Calculated properties

Formula	Space group	Case	Method	Remark	Result	expt.
LaMnGe	P4/nmm	uniaxially strained by +1% along [001]	DFT (LDA)	-	magnetic moment 0.52 μB per atom	-
IrNi5	P-62m	+0.75% biaxial strain in the (0001) plane	DFT (LDA)	-	V/N 10.9 Å3/atom	-
MnSiAl<sub>2</sub>	I4/mmm	-	MACE-MPA-0 (machine-learned potential)	without LO-TO splitting	top zone-centre optical mode 386 cm⁻¹	-
Sr<sub>2</sub>Ir	I4/mcm	-	HSE12s+SOC	-	V/N 30.2 Å3/atom	-
C<sub>5</sub>As<sub>4</sub>	R3c	-	PET-MAD-S 1.6+D3(BJ) (machine-learned potential)	doubtful: the cell is unstable against strain in DFT	bulk modulus B<sub>0</sub> 7 GPa	-
Hf<sub>5</sub>C<sub>4</sub>N	Immm	-	DFT-HSE06	-	calculated electronic band gap 0.00 eV	-
CuAu-ordered InGaP<sub>2</sub>	-	keeping the InAlP<sub>2</sub> lattice	DFT-r2SCAN	-	electron effective mass 0.11 m₀	InGaP2 (alloy, F-43m): electron mass = 0.092 m_e (film, optically detected cyclotron resonance)
Cd<sub>2</sub>SiGeP<sub>3</sub>Bi	P1	-	DFT-HSE06	-	V/N 24.4 Å3/atom	-
V<sub>6</sub>CrGe	P-3	-	PET-OMat-S (machine-learned potential)	-	V/N 13.3 Å3/atom	-
VSnO<sub>2</sub>	R-3m	-	DFT (LDA)	doubtful: it includes the strain energy of another functional's geometry	ΔE<sub>f</sub> -1.94 eV atom⁻¹	-
MnFePtCo	Imm2	uniaxially strained by -2.4% along [100]	DFT-HSE06	doubtful: it relaxed to a cell whose proportions differ from the given one's by over 8%	density of states within about 0.4 eV of the Fermi energy 0.349 states/eV per atom; largest single-site spin moment (m<sub>max</sub>) 4.256 μB; uniaxial stress σ (positive in tension) -4.129 GPa	-
TaTiPt<sub>10</sub>	Pmmm	-	SevenNet-0 (machine-learned potential)	-	G<sub>H</sub> 32.53 GPa; aggregate Young's modulus Y (VRH) 92.95 GPa; Poisson's ratio from the Hill-averaged bulk and shear moduli 0.429; longitudinal sound speed in the polycrystalline material 3.693 km s⁻¹; transverse sound velocity v<sub>t</sub> of the polycrystalline aggregate 1.305 km s⁻¹; Θ<sub>D</sub> (elastic) 176.0 K	-